Computed values

According to HISS, CdPtSc (space group I4mm, #107) has a calculated band gap of 0.0 eV.
According to SevenNet-0 (machine-learned potential), Ni3PdSi4 (space group Amm2, #38) (+2% biaxial strain in the (100) plane, other dimensions held) has an energy relative to the unstrained cell of 11.46 meV/atom and a mean in-plane stress, positive in tension of 6.929 GPa.
According to r²SCAN, WCoRu (space group Imm2) has a lowest optical phonon at the zone centre (negative if imaginary) of 119.9 cm⁻¹.
At the r²SCAN level, cesium lead trichloride (space group Cmcm, #63) shows a volume of 34 Å³/atom. In the lab, CsPbCl3 (Pm-3m) shows a volume of 35.22 Å³/atom (diffraction).